DFT results

1. In2ZnGeAs4 (I-42m): r2SCAN+rVV10 average volume per atom 25 Å³/atom
2. ordered Sc0.5In0.5N (Pmc21): HSE06 hybrid DFT average volume per atom 15 Å³/atom
3. In2AuDy (Cmcm): r2SCAN meta-GGA average volume per atom 23 Å³/atom
4. Pd2Te3 (R-3m): r2SCAN+rVV10 average volume per atom 24 Å³/atom
5. Ga3SiCN3 (Pm): r2SCAN meta-GGA average volume per atom 11 Å³/atom
6. ordered Ba0.25Ca0.75TiO3 (I4mm): r2SCANh average volume per atom 12 Å³/atom
7. ordered AgAlSe0.5S1.5 (C2): r2SCAN+rVV10 average volume per atom 22 Å³/atom
8. Ta2ZrB4 (Immm): r2SCAN meta-GGA average volume per atom 11 Å³/atom
9. Sc3K2Te6 (C2/m): r2SCAN+rVV10 average volume per atom 34 Å³/atom
10. schafarzikite-type MgSb2O4: r2SCAN meta-GGA average volume per atom 15 Å³/atom
11. FeTlF6 (R-3): r2SCAN meta-GGA average volume per atom 14 Å³/atom
12. Zn2SeS (P-4m2): r2SCAN meta-GGA average volume per atom 21 Å³/atom
13. β-brass (CuZn) (Pm-3m): r2SCAN meta-GGA average volume per atom 12 Å³/atom; vs observed: volume = 12.77 Å³/atom (diffraction)
14. GaTa4C2 (Cmcm): r2SCAN meta-GGA average volume per atom 14 Å³/atom
15. MnBaPF (P4/nmm): HSE06 hybrid DFT average volume per atom 21 Å³/atom; vs observed: volume = 20.75 Å³/atom (293 K, diffraction)
16. MoSc3N4 (P-1): r2SCAN meta-GGA average volume per atom 11 Å³/atom
17. ZnCrTiP3O12 (R3c): r2SCAN+U average volume per atom 12 Å³/atom
18. TaHfN (P4/nmm): r2SCAN meta-GGA average volume per atom 14 Å³/atom
19. GaCd2CuS4 (I-42m): HSE06 hybrid DFT average volume per atom 22 Å³/atom
20. Al2Ge2O7 (C2/c): GGA-PBEsol average volume per atom 12 Å³/atom; vs observed: volume = 11.39 Å³/atom (diffraction)
21. GdTeCl (Pmmn): r2SCAN meta-GGA average volume per atom 35 Å³/atom
22. ZnBiSb (P1): r2SCAN+rVV10 average volume per atom 27 Å³/atom
23. In2Mg3S6 (C2/m): GGA-PBEsol average volume per atom 20 Å³/atom
24. TaCu2KSe4 (Ama2): r2SCAN+rVV10 average volume per atom 25 Å³/atom; vs observed: volume = 25.52 Å³/atom (diffraction)